| Formula | Symmetry | measured | Functional | Remark | Calculated band gap Eg [eV] |
|---|---|---|---|---|---|
| PtFeO2 | R-3m, rhombohedral | - | HSE | - | 0.00 |
| LaWN3 | P4mm | LaWN3 (R3c): band gap = 1.2 eV (powder) | HSE | - | 0.07 |
| CuC5NH3I4 | P-1 | - | HSE | - | 2.01 |
| TmTbS2Br2 | Pmm2, orthorhombic | - | HSE | 4f levels left out | 3.75 |
| AcK2IO6 | Fm-3m, cubic | - | r²SCAN | - | 3.42 |
| Mo2NdCsO8 | P-3m1, trigonal | - | HSE | 4f levels left out | 5.56 |
| Na2ZnSnO4 | P2/m | - | HSE | - | 3.38 |
| ThRa2O4 | Pbam, orthorhombic | - | HSE | - | 4.14 |